Calculated properties

Hf2SnSSe5 (space group Cm) by r2SCAN+rVV10+SOC (remark: doubtful: the gap is so narrow that the bands may be inverted) => mean electron mass 0.45 electron masses
AlBa6Cu3Ga20 (space group C222, no. 21) by N12 (remark: doubtful) => density of states within about 0.4 eV of the Fermi level 0.356 states/eV per atom
GaNiV4 (space group Cmmm, no. 65) by SevenNet-0 (machine-learned potential) => lowest optical phonon at the zone centre (negative if imaginary) 49.88 cm⁻¹
CdFrP (space group P4/nmm, no. 129), (1 0 0)-oriented surface, 11.2 Å slab by r2SCAN => electron affinity 2.46 eV
Al2Ba3O9Sn (space group P-3m1, no. 164) by PBEsol => energy of formation -2.54 eV per atom
C2N2TaTi3 (space group R-3m, no. 166), (11-20)-oriented surface, 7.6 Å slab by rev-vdW-DF2 (remark: doubtful: it includes the strain energy of another functional's geometry) => surface energy 3.47 J/m²
As4HgMgPb2 (space group C2, no. 5) by PBEsol => volume 29.4 Å³ per atom
CsCl-type ruthenium monoaluminide, Cu dopant on an Al site (Cu_Al), on 1 of 16 sublattice sites by HSE06 => substitution energy 2.85 eV
Ti3VN4 (space group Pm-3m) by SevenNet-l3i5 (machine-learned potential) => volume 9.5 Å³ per atom
Ge3Si (space group I-42d, no. 122), (1 1 0)-oriented surface, 15.9 Å film with H-terminated surfaces by r2SCAN => electron affinity 3.34 eV
C4Ta2Ti3 (space group C2/m, no. 12), Nb dopant on a Ta site (Nb_Ta), on 1 of 6 sublattice sites by r2SCAN => substitution energy 0.10 eV
Mg4S3Se2Zn (space group Cm, no. 8) by LDA (remark: doubtful: it includes the strain energy of another functional's geometry) => energy of formation -1.21 eV per atom
M'-YTaO4 (space group P2/c), Cd substituting for Y, 1 in 4 by r2SCAN+rVV10 => net spin moment of the cell 1 μB, largest spin moment on one atom 0.174 μB
ZnTe (space group P42/mnm) by bond-order (force field) => volume 29.5 Å³ per atom [experiment: ZnTe (F-43m): volume 28.22 Å³/atom (diffraction)]
B4CaV (space group P6/mmm, no. 191), (11-20)-oriented surface, 7.6 Å slab by r2SCAN => work function 3.38 eV
As2Ni3Sb2 (space group P21/c, no. 14) by PBEsol => volume 16.7 Å³ per atom